We ran DFT-r2SCAN on Ti3Cu2Hg2Zn2 (space group I4/mmm) (remark: the magnetic order is undecided) and found that its maximum local magnetic moment is 0.71 μ_B, its magnetisation μ_0M is 0.22 T, its spin polarization ratio at the Fermi energy (absolute value) is 7 % and its energy change from FM to the most stable non-FM ordering is 1 meV per magnetic atom.
We ran r²SCAN+rVV10 on Ac4PoTe5 (space group Pmc21) and found that its theoretical density is 7.69 g/cm³, its ΔE vs. competing phases is 4 meV atom⁻¹ and its cohesive energy per atom is 4.90 eV atom⁻¹.
We ran DFT-r2SCAN on Ti5ON4 (space group Immm) and found that its theoretical density is 5.42 g/cm³, its ΔE vs. competing phases is 35 meV atom⁻¹, its cohesive energy per atom is 6.62 eV atom⁻¹ and its density of states at the Fermi level is 0.50 per eV per atom.
When LiCa4FePd10O16 (space group I-42m) is calculated with DFT-r2SCAN, the total magnetic moment per atom is 0.11 Bohr magnetons per atom.
We ran r²SCAN+rVV10 on Ba2BiInSe5 (space group Cmc21) and found that its volume per atom is 30.4 Å^3/atom. Experimentally, it has a volume of 30.29 Å³/atom (293 K, diffraction).
We ran DFT-r2SCAN on a (0001)-oriented surface of MnCo2Si2 (space group P-3m1) (slab: large) and found that its ΔE_ads(H2O) at the r²SCAN level is -0.31 eV.
We ran RPBE on a (210)-oriented surface of VMnP (space group Pnma) and found that its DFT-RPBE adsorption energy E_ad of molecularly adsorbed N2 is -0.41 eV.
We ran DFT-r2SCAN on Mg3Ti2C (space group P63/mmc) and found that its E_form is -0.37 eV atom⁻¹.
When Li3SrAlO4 (space group P-1) is calculated with DFT-HSE06, the calculated direct band gap is 6.41 eV.
We ran DFT-r2SCAN on MgCoGa2 (space group Pnma) and found that its volume per atom is 15.1 Å^3/atom.
When Zr2CN (space group P63/mmc) is calculated with RPBE (remark: −1.26 eV on another face), the E_ad of H using RPBE is -0.65 eV.
We ran r²SCAN+U on FeGa7(BAs4O16)(AsO4)5 (space group P1) (remark: the magnetic order is undecided) and found that its total magnetic moment per atom is 0.09 Bohr magnetons per atom.
We ran DFT-HSE06 on Zn6Ti13O32 (space group R3) and found that its calculated direct band gap is 4.90 eV, its theoretical density is 4.29 g/cm³ and its ΔE vs. competing phases is 34 meV atom⁻¹.
We ran DFT-r2SCAN on Mn7Ni2Al7 (space group Pmmm) and found that its volume per atom is 12.9 Å^3/atom.
We ran DFT-HSE06 on Na3LiMg2Zn2F12 (space group I41/acd) and found that its calculated direct band gap is 7.30 eV.
When Ba2Bi (space group I4/mmm) is calculated with r²SCAN+rVV10, the incompressibility is 25 GPa.